Calculated properties

[r²SCAN] HfCo₂Ni₂Al₃ in P4̄m2, tetragonal: volume per atom = 12.6 A^3/atom
[GGA-PBEsol] NbCo₄Al₃ in P4/mmm, tetragonal: volume per atom = 11.8 A^3/atom
[LDA] C49 zirconium disilicide: volume per atom = 16.0 A^3/atom [measured: volume = 16.79 Å³/atom (diffraction)]
[r2SCAN+rVV10] Cr2Ga2SeS5 in Cm, no spin: volume per atom = 17.8 A^3/atom
[r²SCAN] TaPd in P4/nmm, tetragonal, +3% biaxial strain in the (001) plane: volume per atom = 16.9 A^3/atom
[r2SCAN+D3(BJ)] Sb₂SSe₂ in R3m, rhombohedral: volume per atom = 26.1 A^3/atom
[r2SCAN+D3(BJ)] COSe in R3m, rhombohedral, at 4 GPa: volume per atom = 17.7 A^3/atom
[PET-OMat-S (machine-learned potential)] brownmillerite barium indate: volume per atom = 17.7 A^3/atom [measured: volume = 16.97 Å³/atom (diffraction)]
[r²SCAN] PbTi₂SnO₆ in Amm2, orthorhombic, -1.5% uniaxial strain along [100]: volume per atom = 13.4 A^3/atom
[GFN1-xTB (tight binding)] Si7C3 in Cm: volume per atom = 15.1 A^3/atom
[GGA-PBEsol] Fe₅Ga₂Si in I4/mmm, tetragonal, -0.75% biaxial strain in the (001) plane: volume per atom = 10.8 A^3/atom
[vdW-DF-cx] PdSBr in C2/m, monoclinic, -1.5% biaxial strain in the (001) plane: volume per atom = 21.4 A^3/atom
[r²SCAN] Mn₃Co₄Al in Cmmm, orthorhombic, Cmmm order with 33% unlike pairs: volume per atom = 11.4 A^3/atom
[r²SCAN] MnFe₈Pd₃ in Pmmm, orthorhombic: volume per atom = 13.1 A^3/atom
[r2SCAN+D4] C4H4N2O3 in P-1, at 6 GPa: volume per atom = 7.4 A^3/atom [measured: C4H4N2O3 (P-1) at ambient pressure: volume = 9.08 Å³/atom (150 K, diffraction)]
[r²SCAN] BaVAsO₆ in P3̄1c, trigonal: volume per atom = 13.8 A^3/atom
[rVV10] C₁₀H₁₂As₂ in P1̄, triclinic: volume per atom = 10.6 A^3/atom
[LDA] ZrP₁₂ in Fm3̄m, cubic: volume per atom = 18.5 A^3/atom
[optPBE-vdW] VTe2 in R3m: volume per atom = 27.0 A^3/atom [measured: VTe2 (C2/m): volume = 24.47 Å³/atom (diffraction)]
[PET-OMat-S (machine-learned potential)] TiPt₂Al in Fm3̄m, cubic: volume per atom = 15.4 A^3/atom
[WC] CuCoS₂ in P6₃/mmc, hexagonal: volume per atom = 15.5 A^3/atom
[rVV10] C₁₆H₆Cl₂N₄ in P2₁/c, monoclinic, at 1.5 GPa: volume per atom = 10.3 A^3/atom [measured: C16H6Cl2N4 (P21/c) at ambient pressure: volume = 11.69 Å³/atom (296 K, diffraction)]
[OFR2] Ti2CrN3 in I4/mmm, -2.25% biaxial strain in the (001) plane: volume per atom = 8.9 A^3/atom
[HSE] LuOs₂Ge₂ in I4/mmm, tetragonal: volume per atom = 17.4 A^3/atom
[TM] calcium zinc oxysulfide in P6₃mc, hexagonal: volume per atom = 17.2 A^3/atom
[r²SCAN] Ga₄Al₂As₃Sb₃ in P3m1, trigonal, +3% biaxial strain in the (0001) plane: volume per atom = 27.1 A^3/atom
[PET-OMat-S (machine-learned potential)] TiWNi₂Si₂ in P2₁/m, monoclinic, at 5 GPa: volume per atom = 12.6 A^3/atom
[PET-OMat-S (machine-learned potential)] alpha-molybdenum monoboride: volume per atom = 10.4 A^3/atom [measured: volume = 10.23 Å³/atom (diffraction)]
[GGA-PBEsol] Cu₂Pd₂In₃Sn in Pmm2, orthorhombic: volume per atom = 17.8 A^3/atom
[HSE] WCr₁₀ in C2/m, monoclinic, +1% biaxial strain in the (010) plane: volume per atom = 11.8 A^3/atom
[r²SCAN] Ti₂InN MAX phase, +1.5% biaxial strain in the (0001) plane: volume per atom = 14.6 A^3/atom
[GGA-PBEsol] Ta₃PdNi₂ in P4/mmm, tetragonal: volume per atom = 14.5 A^3/atom